First-principles data

stishovite (SiO2) (P42/mnm), Zn substituting for Si, 1 in 8
functional: DFT-HSE06
remark: doubtful: a missing or small moment may come from starting with too little spin, or none
calculated largest gap near E_F: 7.092 eV
calculated E_LUMO − E_HOMO: 0.000 eV
measured: undoped SiO2 (P42/mnm): optical gap 8.75 eV (single crystal, 290 K, optical absorption threshold)

KSnFI2 (P2_1/m), point defect Te_I (5-fold site), 1-in-12 replacement
functional: r2SCAN+D3(BJ)
calculated largest gap near E_F: 2.249 eV
calculated E_LUMO − E_HOMO: 0.303 eV